At the PBEsol0 level, LaAlO3 (P3m1) shows a computed minimum direct band gap of 4.647 eV. In experiments on LaAlO3 (perovskite, R-3c), the band gap is 5.6 eV. At the r2SCAN+D3(BJ) level, BiAlO<sub>3</sub> (No. 167) shows a computed minimum direct band gap of 3.140 eV. At the HSEsol level, SnZrS<sub>4</sub> (No. 164) shows a computed minimum direct band gap of 2.280 eV. At the HSEsol level, NaLiH<sub>2</sub> (No. 123) ((001)-plane biaxial strain: -1%) shows a computed minimum direct band gap of 4.913 eV. According to HSE06@PBE, Zr<sub>2</sub>Se<sub>3</sub>S (No. 8) (under biaxial strain of +1% in the (100) plane, other dimensions fixed) (remark: doubtful: the step to a band edge, which was taken from another method's bands, may not hold here) has a computed minimum direct band gap of 1.050 eV. According to DFT (r2SCAN), wurtzite InP (P63mc) has a computed minimum direct band gap of 0.949 eV. Experimentally, InP (P63mc) has a band gap of 1.42 eV (nanostructure, 300 K, photoluminescence). At the PW91 level, nitratine (sodium nitrate) (No. 167) shows a computed minimum direct band gap of 3.283 eV. According to hybrid DFT (HSE06), ScLuO<sub>3</sub> (No. 156) ((0001)-plane biaxial strain: +3.6%) has a computed minimum direct band gap of 5.558 eV.